First-principles data

compound, space group, method, remark, calculated band gap [eV], lab value
LaMn2AsN2, P21/m, HSE06, -, 0.00, -
C24H23BrO3, "P1, No. 1", r2SCAN+rVV10, -, 2.86, -
Cs2LiAmBr6, "Fm-3m, No. 225", r2SCAN+rVV10, -, 0.41, -
TbErCl6, "C2, No. 5", HSE06, 4f levels left out, 5.97, -
SrAgIrF6, "P-31c, No. 163", HSE06, -, 3.77, -
LiNiPO4, Cmcm, HSE06, -, 5.07, "LiNiPO4 (Pnma): optical gap = 5.1 eV (powder, main absorption edge in diffuse reflectance)"
Cs3SnTe3, C2/c, HSE06, -, 1.87, -
Ca2MgPtO6, P21/c, HSE06, -, 0.11, -
Sr2GaGeP, P21/m, HSE06, -, 0.39, -
Rh2Ir2Cu, P-3m1, r2SCAN, -, 0.00, -
Li2CaUTe4, "P2/m, No. 10", HSE06, -, 1.52, -
MgGaIO6, "P-31c, No. 163", HSE06, -, 4.34, -